Computed values

At the DFT-LDA level, triclinic ordered BaAs0.25P2.75 (P1, #1) (remark: doubtful) shows an electron effective mass of 0.68 m₀. According to r2SCAN+D3(BJ), La2AsSe (P4/mmm) has an enthalpy of formation of -2.1 eV atom⁻¹. At the r2SCAN meta-GGA level, orthorhombic AsGa3InPSb2 (Pmm2, #25) (-1% uniaxial strain parallel to [001]) shows a min. optical phonon freq. at Γ (imag. as negative) of 56.90 cm-1. At the DFT (PBEsol) level, CuInSe2 (P3m1) shows a mean atomic volume of 24 Å^3/atom. In experiments on CuInSe2 (I-42d), the volume is 24.24 Å³/atom (diffraction). At the LDA+SOC level, Ba2Cu3S5 (Cmmm) shows a near-Fermi-level density of states (DOS, window half-width ≈ 0.2 eV) of 0.356 states/eV per atom. At the PET-OMat-S (machine-learned potential) level, tetragonal Al3CoRu2 (P4/mmm, #123) shows an enthalpy of formation of -0.6 eV atom⁻¹. According to r2SCAN+SOC, Mg2Zn3S4Se (R3m) has an electron effective mass of 0.20 m₀. At the DFT (PBEsol) level, Ga3Pt2 (P-3m1) shows an enthalpy of formation of -0.6 eV atom⁻¹.